Calculated properties

[GW (G0W0 from PBE)] Ruddlesden-Popper Sr2TiO4: theoretical VBM–CBM gap = 3.9 eV [experiment: band gap = 3.25 eV (powder, photoelectrochemical photocurrent spectrum)]
[r2SCAN+rVV10] tetragonal Sr2ScNbO6 [P4/mmm, #123]: theoretical VBM–CBM gap = 1.1 eV
[PBEsol] orthorhombic ordered Zr0.25Ti0.75Si2 [C222, #21], -2% uniaxial strain along [100]: theoretical VBM–CBM gap = 0.0 eV
[WC] B20 RuSi: theoretical VBM–CBM gap = 0.2 eV [experiment: band gap = 0.31 eV (activated resistivity)]
[r2SCAN] tetragonal CaPd2As2 [I4/mmm, #139], +3% biaxial strain in the (001) plane: theoretical VBM–CBM gap = 0.0 eV [experiment: unstrained CaPd2As2 (ThCr2Si2 type, collapsed tetragonal, I4/mmm): band gap = 0 eV (a metal, no gap)]
[HSE06@PBE] trigonal ordered ZnS0.5Se0.5 [P3m1, #156], -1.5% biaxial strain in the (0001) plane: theoretical VBM–CBM gap = 2.6 eV
[HSE06@PBE] Sr2SnZrO6 [Fm-3m]: theoretical VBM–CBM gap = 5.9 eV
[LDA] orthorhombic MnSnH3 [Cmcm, #63] (remark: doubtful: it relaxed to a cell whose proportions differ from the given one's by over 8%): theoretical VBM–CBM gap = 0.0 eV